MnCrVSe3 in Cc
functional: r2SCAN
mass density: 5.73 g/cm³
crystal binding energy relative to isolated atoms: 4.02 eV per atom

monoclinic TiO in C2/m
functional: PBE
net magnetic moment μ: 0.00 μB per atom

RbAl(SeO4)2 in C2/m
functional: r2SCAN
optical dielectric constant calculated with r2SCAN: 2.44

anti-PbCl2-type Rb2S
functional: r2SCAN+rVV10
G: 8 GPa
modulus of elasticity: 21 GPa

NpO3 in Pnma
functional: r2SCAN
net magnetic moment μ: 0.00 μB per atom

Fe2(NH2)F5 in C2
functional: r2SCAN+U
maximum altermagnetic spin splitting: 0.26 eV
average AM spin splitting: 0.077 eV
energy gain of the most stable altermagnetic configuration over the lowest non-altermagnetic one: 49.3 meV per magnetic atom

Mg3Sb2 in P-3m1
functional: r2SCAN+rVV10
mean atomic volume: 25.9 Å³/atom
observed: volume = 26.18 Å³/atom (diffraction)

KNaCd3O4 in Cm
functional: r2SCAN
formation energy from the elements: -1.28 eV per atom

PdPtBe2 in P4/mmm
functional: r2SCAN
formation energy from the elements: -0.68 eV per atom

La2NiVO6 in R-3
functional: r2SCAN+U
formation energy from the elements: -2.99 eV per atom

LaYCoAlO6 in Pc
functional: r2SCAN+U
calculated band gap: 2.78 eV

Pb2OF2 in P42/mcm
functional: r2SCAN+rVV10
net magnetic moment μ: 0.00 μB per atom